As measured, In0.5Ga0.5N (alloy, wurtzite, P63mc) has a band gap of 1.75 eV (film, 295 K, optical absorption). Calculations on ordered In0.5Ga0.5N (P3m1, trigonal) (-1% uniaxial deformation along [11-20]) with GW (G0W0@PBE) yield a calculated band-gap energy of 0.84 eV. Experimentally, AlAs (F-43m) has a band gap of 2.16 eV (approximate). With GW (G0W0@PBEsol), we obtain for wurtzite AlAs a calculated band-gap energy of 2.33 eV. In the lab, In0.5Ga1.5O3 (alloy) shows a band gap of 4.55 eV (film). Calculations on ordered In0.5Ga1.5O3 (Cm, monoclinic) with GLLB-SC yield a calculated band-gap energy of 3.76 eV. With LDA+U, we obtain for a sheet of NiClI (biaxial strain ε∥ = -1.2%) (remark: doubtful) a calculated band-gap energy of 0.73 eV. With HSE06@PBE, we obtain for Ga3AlP2As2 (Pm) (+1.6% biaxial strain in the (001) plane, other dimensions held) a calculated band-gap energy of 1.65 eV. Calculations on H2CdGeO4 (Pm, monoclinic) ((001) in-plane biaxial strain of -1%) with DFT-PBE yield a calculated band-gap energy of 1.46 eV. With hybrid DFT (HSE06), we obtain for TiSi3O8 (P3, trigonal) (at the lattice parameters of GeSi3O8) a calculated band-gap energy of 6.14 eV. Experiment gives SiO2 (amorphous, fused silica) a band gap of 9.0 eV (298 K). With rSCAN, we obtain for fluorite-type SiO2 (Fm-3m, cubic) a calculated band-gap energy of 2.65 eV. With GW (G0W0@PBEsol), we obtain for ScAlN2 (P4/mmm) (-1.6% biaxial strain in the (110) plane) a calculated band-gap energy of 1.71 eV. As measured, unstrained Cs2TeCl6 (Fm-3m) has an optical gap of 3.15 eV (powder, 300 K, UV-vis absorption). Calculations on vacancy-ordered double perovskite Cs2TeCl6 ((001) in-plane biaxial strain of +2%) with GW (G0W0@PBE) yield a calculated band-gap energy of 4.25 eV. Calculations on ordered W0.75Mo0.25Se2 (Imm2, orthorhombic) ((010) in-plane biaxial strain of +0.8%) with DFT-PBE yield a calculated band-gap energy of 0.82 eV. With hybrid DFT (HSE06), we obtain for ordered Sn0.75Ge0.25O2 (P2/m, monoclinic) a calculated band-gap energy of 3.43 eV.